Calculated properties

We ran r2SCAN0 on langasite-type Sr3Ga3TaSi2O14 and found that its lattice parameter a is 8.267 angstrom and its c-axis lattice parameter is 5.054 angstrom. As measured, it has a = 8.293, c = 5.077 Å (single crystal, single-crystal X-ray diffraction).
We ran SCAN on cubic perovskite TlMnCl3 (Pm-3m) and found that its lattice parameter a is 4.981 angstrom. Experiment gives TlMnCl3 (Pm-3m) a = 5.025 Å (G0, cubic perovskite, 297 K).
When CeIr2 (Fd-3m) is calculated with r2SCAN+D4, the lattice parameter a is 7.561 angstrom. When it is measured, a = 7.571 Å (C15 Cu2Mg type).
We ran rev-vdW-DF2 on Ni2TiIn (Fm-3m) and found that its lattice parameter a is 6.084 angstrom. In experiments on it, a = 6.098 Å (X-ray diffraction).
We ran B3LYP on ferroelectric LiNbO3 (R3c) and found that its lattice parameter a is 5.173 angstrom and its c-axis lattice parameter is 13.986 angstrom. Experimentally, it has a = 5.148, c = 13.863 Å (293 K, diffraction).
We ran B3LYP on Pb2Nb2O3(SeO3)4 (C2/c) and found that its lattice parameter a is 26.979 angstrom, its unit-cell edge length b is 7.235 angstrom, its c-axis lattice parameter is 7.857 angstrom and its ∠(a, c) is 94.45 degrees.
We ran r2SCAN0 on K2SiO3 (P21/c) and found that its lattice parameter a is 6.240 angstrom, its unit-cell edge length b is 12.725 angstrom, its c-axis lattice parameter is 15.660 angstrom and its ∠(a, c) is 107.28 degrees.
We ran HSEsol on Ni3(BO3)2 kotoite and found that its lattice parameter a is 4.416 angstrom, its unit-cell edge length b is 5.335 angstrom and its c-axis lattice parameter is 8.225 angstrom. Measurements on it find a = 4.459, b = 5.396, c = 8.297 Å (diffraction, on the paper's own axes).
When B2 RuGa is calculated with PBE, the lattice parameter a is 3.029 angstrom. In the lab, it shows a = 3.01 Å (CsCl type).
When monoclinic Li2CO3 is calculated with optB86b-vdW, the lattice parameter a is 8.387 angstrom, the unit-cell edge length b is 5.002 angstrom, the c-axis lattice parameter is 6.141 angstrom and the ∠(a, c) is 114.73 degrees. When it is measured, a = 8.345, b = 4.975, c = 6.16 Å (4 K, neutron powder diffraction, on the paper's own axes).
When Tl2Hg3Te4 (C2/c) is calculated with r2SCAN0, the lattice parameter a is 13.043 angstrom, the unit-cell edge length b is 7.355 angstrom, the c-axis lattice parameter is 14.300 angstrom and the ∠(a, c) is 116.58 degrees.
When CdCl2-type NiCl2 (R-3m) is calculated with r2SCAN-L, the lattice parameter a is 3.476 angstrom and the c-axis lattice parameter is 17.957 angstrom. Measurements on it find a = 3.48 Å.
When TlAsS2 (P21/c) is calculated with rVV10, the lattice parameter a is 6.158 angstrom, the unit-cell edge length b is 11.562 angstrom, the c-axis lattice parameter is 12.463 angstrom and the ∠(a, c) is 105.04 degrees.
We ran r2SCAN0 on pyrochlore Y2Ti2O7 and found that its lattice parameter a is 10.037 angstrom. As measured, Y2Ti2O7 (Fd-3m) has a = 10.09 Å (pyrochlore, X-ray diffraction).
When orthorhombic CuGeO3 (Pmma) is calculated with r2SCAN+D4, the lattice parameter a is 8.315 angstrom, the unit-cell edge length b is 2.946 angstrom and the c-axis lattice parameter is 4.819 angstrom. In experiments on CuGeO3 (Pmma), a = 8.475, b = 2.943, c = 4.802 Å (on the paper's own axes).
We ran AM05 on α-BiB3O6 (C2) (remark: it relaxed far from the starting structure) and found that its lattice parameter a is 6.853 angstrom, its unit-cell edge length b is 5.524 angstrom, its c-axis lattice parameter is 6.642 angstrom and its ∠(a, c) is 104.98 degrees. Experimentally, it has a = 7.116, b = 4.993, c = 6.508 Å (monoclinic, crystal structure from earlier work, on the paper's own axes).